Calculated properties

N₃Sc₄Zn (space group P6₃/mmc, hexagonal) | r²SCAN | computed band gap 0.00 eV
Bi₆O₁₉Sr₄ (space group I23, cubic) | r²SCAN | computed band gap 0.72 eV
La₆Ni₆P₁₇ (space group I-43m, cubic) | r²SCAN | computed band gap 0.00 eV [experimental value: band gap 0 eV (a metal, no gap)]
GaGeO₃ (space group P-31m, trigonal) | r²SCAN | computed band gap 3.00 eV
B₂FeO₆Sn₂ (space group C2/m, monoclinic) | r2SCAN+U+rVV10 | computed band gap 1.50 eV
La3Te4 (space group I-43d) | r2SCAN+rVV10 | computed band gap 0.00 eV
GeNaO₅Ta (space group C2/c, monoclinic) | r²SCAN | computed band gap 4.06 eV
O₃PbZr (space group Imma, orthorhombic) | r²SCAN | computed band gap 2.56 eV
BeAl2SiN4 (space group I-42m) | r²SCAN | computed band gap 4.04 eV
Na2BeB2O5 (space group C2/c) | r²SCAN | computed band gap 5.62 eV
Mg5CoO6 (space group C2/m) | r2SCAN+U | computed band gap 3.44 eV
PSTh (space group P4/nmm, tetragonal) | r²SCAN | computed band gap 0.00 eV [experimental value: band gap 0 eV (metallic, no gap)]
GeO₅Sr₃ (space group P4/ncc, tetragonal) | r²SCAN | computed band gap 3.67 eV
Ag₂MgO₄ (space group I4₁/a, tetragonal) | r²SCAN | computed band gap 1.36 eV
Rb2HgF4 (space group I4/mmm) | r²SCAN | computed band gap 2.41 eV
BiFeO₇Y₂ (space group Imma, orthorhombic) | r2SCAN+U | computed band gap 1.09 eV